Simulation summary

| Crystal | Space group | Case | experimental value | Functional | Volume [Å³ per atom] |
|---|---|---|---|---|---|
| Mg3Cu2Pb2P4 | P-3m1 | - | - | r²SCAN | 19.9 |
| As2Se3 | C2/m | +1% uniaxial strain along [010] | unstrained As2Se3 (C2/m): volume = 23.13 Å³/atom (diffraction) | rev-vdW-DF2 | 24.1 |
| RbAg3F6 | Cmmm | - | - | r²SCAN | 16.8 |
| MgCN2 | R-3m | - | - | r²SCAN | 10.9 |
| Ta5WRu6 | Immm | - | - | r²SCAN | 15.6 |
| Li2HPSe4 | P1 | - | - | r²SCAN | 21.9 |
| KSrCO3F | P-6m2 | -2% equibiaxial strain in (0001) | unstrained KSrCO3F (P-6m2): volume = 16.07 Å³/atom (293 K, diffraction) | PET-OMAD-S (machine-learned potential) | 15.4 |
| Ta3MoC4 | I4/mmm | - | - | r2SCAN+SOC | 10.9 |
| HfAg3 | P4/nmm | - | - | r²SCAN | 18.5 |
| Ti3Mo3CN5 | P3m1 | - | - | PBEsol | 9.7 |
| AgCuZnSiTe4 | I-4 | - | - | AM05 | 28.4 |
| Ta2SC | P63/mmc | - | - | PBEsol | 13.3 |
| FrRbK2Cl4 | P2/m | - | - | PET-MAD-S 1.6 (machine-learned potential) | 36.2 |
| Ag3LaGa2O6 | C2/m | - | - | PBEsol | 13.8 |
| ScGeNO2 | Imma | - | - | r²SCAN | 10.1 |
| rutile vanadium(IV) oxide | - | uniaxial [110] strain of -0.75% | unstrained VO2 (P42/mnm): volume = 9.77 Å³/atom (diffraction) | r²SCAN | 9.7 |